Simulation summary

[TPSS] CsH2AsO4 [Fdd2] (remark: doubtful): hole conductivity effective mass (directional harmonic mean) = 6.713 m_e
[GGA-PBEsol] D022 VPt3, vanadium-site iridium, Ir doping level: 20%: average DOS within approximately ±0.4 eV of the Fermi level = 0.919 states/eV per atom, net μ_spin per cell = 0.000 μB, maximum site-projected spin moment = 0.000 μB, spin polarization near the Fermi level = 8.05 %
[GGA-PBEsol] Ta4VMoC4 [P-1], neutral Ta vacancy (site 1 of 2), 30-atom cell: average DOS within approximately ±0.4 eV of the Fermi level = 0.428 states/eV per atom
[HSE06 hybrid DFT] elpasolite Cs2KCuF6: calculated largest gap near EF = 4.317 eV, calculated occupied-unoccupied gap = 4.186 eV, maximum site-projected spin moment = 1.302 μB
[GGA-PBEsol] Cd3 Mg1 S1 Se3 [#6]: G_VRH = 15.25 GPa, aggregate Young's modulus Y (VRH) = 41.72 GPa, Voigt-Reuss-Hill Poisson ratio ν_VRH = 0.368
[r2SCAN meta-GGA] Mo1 Rh7 [#225], neutral molybdenum-site vacancy, 32-atom host supercell: mean radial displacement of the defect's first coordination shell (positive outward) = 0.016 Å, maximum displacement of a host atom from its unrelaxed position = 0.016 Å
[BEEF-vdW] VSn2S4Se2 [C2/m]: average DOS within approximately ±0.2 eV of the Fermi level = 0.415 states/eV per atom, spin polarization near the Fermi level = 87.52 %, maximum site-projected spin moment = 1.111 μB
[DFT-LDA] Ge2 Se1 Te1 [#26], freestanding sheet, 1L (remark: doubtful: it includes the strain energy of another functional's geometry): formation enthalpy = 0.01 eV/atom
[DFT-LDA] SrAg2Te2 [I4/mmm]: calculated energy gap = 0.42 eV
[GGA-PBEsol] Au1 Mn1 Ni1 Pd1 [#119], nickel-site silver, on 1 of 8 sublattice sites: a = 3.855 Å, lattice parameter c = 7.533 Å, mean distance between the dopant and its 12 nearest neighbours = 2.762 Å, relative change in volume per atom = 1.569 %
[WC] C1 Mo1 N2 Nb3 [#71] (remark: doubtful: it includes the strain energy of another functional's geometry): formation enthalpy = -1.00 eV/atom
[r2SCAN meta-GGA] Y5Pt4 [C2/m]: a = 10.46 Å, lattice parameter b = 3.771 Å, lattice parameter c = 11.39 Å, theoretical density = 9.377 g/cm3, mean nearest-neighbor separation = 2.881 Å, lattice parameter β (conventional cell) = 105.1 degrees
[r2SCAN meta-GGA] Al2 Pt3 Sc1 [#194], (10-10) slab, t_film = 3.7 Å: average DOS within approximately ±0.2 eV of the Fermi level = 0.561 states/eV per atom
[GGA-PBEsol] Co1 Mg1 [#227], neutral cobalt-site vacancy (site 2 of 2), 24-atom host supercell: average DOS within approximately ±0.4 eV of the Fermi level = 0.956 states/eV per atom, spin polarization near the Fermi level = -38.55 %, net μ_spin per cell = 11.71 μB, maximum site-projected spin moment = 1.432 μB
[LAK] Au1 In1 Sn1 [#216] (remark: doubtful): average DOS within approximately ±0.4 eV of the Fermi level = 0.354 states/eV per atom
[r2SCAN+D3(BJ)-ATM] CdI2-type CaI2 [P-3m1], sheet, 1 layer: hole conductivity effective mass (directional harmonic mean) = 0.594 m_e
[r2SCAN meta-GGA] Au2 Ga2 Mg1 Sr1 [#164], magnesium-site tin, on 1 of 9 sublattice sites (remark: doubtful): energy of substitution = 1.32 eV
[AM05] Fe1 S1 Se1 [#198], neutral interstitial hydrogen, 24-atom host supercell: calculated occupied-unoccupied gap = 0.000 eV
[r2SCAN meta-GGA] Ir4 Ti4 Zr5 [#87], (110) slab, t_film = 7.5 Å: work function Φ = 3.42 eV
[r2SCAN meta-GGA] Cu1 Mg1 Sb1 [#62]: a = 7.330 Å, lattice parameter b = 4.269 Å, lattice parameter c = 7.490 Å
[r2SCAN meta-GGA] BaWO4 (barium tungsten oxide) [#15], oxygen-site phosphorus, on 1 of 16 sublattice sites: net μ_spin per cell = 1 μB, maximum site-projected spin moment = 0.412 μB
[r2SCAN+D3(BJ)] Ga2 In1 Se2 Te1 [#156]: a = 3.956 Å, lattice parameter c = 24.89 Å
[r2SCAN meta-GGA] Cd4 S3 Se1 [#31], cadmium-site gallium (site 1 of 3), on 1 of 16 sublattice sites: a = 8.398 Å, lattice parameter b = 7.257 Å, lattice parameter c = 6.864 Å, mean distance between the dopant and its 4 nearest neighbours = 2.378 Å, relative change in volume per atom = -0.288 %
[HSE06 hybrid DFT] Cu2 Ga2 Hf1 Ni2 Ti1 [#115], neutral gallium-on-titanium antisite, 32-atom host supercell: average DOS within approximately ±0.4 eV of the Fermi level = 0.298 states/eV per atom
[r2SCAN meta-GGA] Lu6In2O [Fm-3m]: formation enthalpy = -0.94 eV/atom
[vdW-DF-cx] GeScGaTe4 [I-4]: hole conductivity effective mass (directional harmonic mean) = 0.664 m_e
[r2SCAN meta-GGA] Sc2TeSe [P-6m2], neutral He interstitial, 36-atom cell: average DOS within approximately ±0.4 eV of the Fermi level = 0.690 states/eV per atom
[GGA-PBEsol] Al3 Ga2 N5 [#160], aluminum-site zinc (site 1 of 3), on 1 of 21 sublattice sites (remark: doubtful: the moment doesn't fit the electron count, so bands are partly filled on this k-mesh): calculated largest gap near EF = 2.693 eV, calculated occupied-unoccupied gap = 0.000 eV [expt.: Al3 Ga2 N5 (alloy, P63mc): band gap 5.0 eV (film, 10 K, band-edge photoluminescence peak)]
[HSE12] Co1 Mn3 [#123], (110) slab, t_film = 3.9 Å: net magnetization = 3.62 μB per atom
[r2SCAN meta-GGA] Ag2Al2STe3 [C2]: volume = 28.0 Å³/atom
[r2SCAN meta-GGA] Ga8 Pd4 Y1 [#12]: a = 10.34 Å, lattice parameter b = 8.739 Å, lattice parameter c = 5.528 Å
[GGA-PBEsol] Al1 La2 Rh3 [#166], neutral interstitial hydrogen, 24-atom host supercell: average DOS within approximately ±0.4 eV of the Fermi level = 0.451 states/eV per atom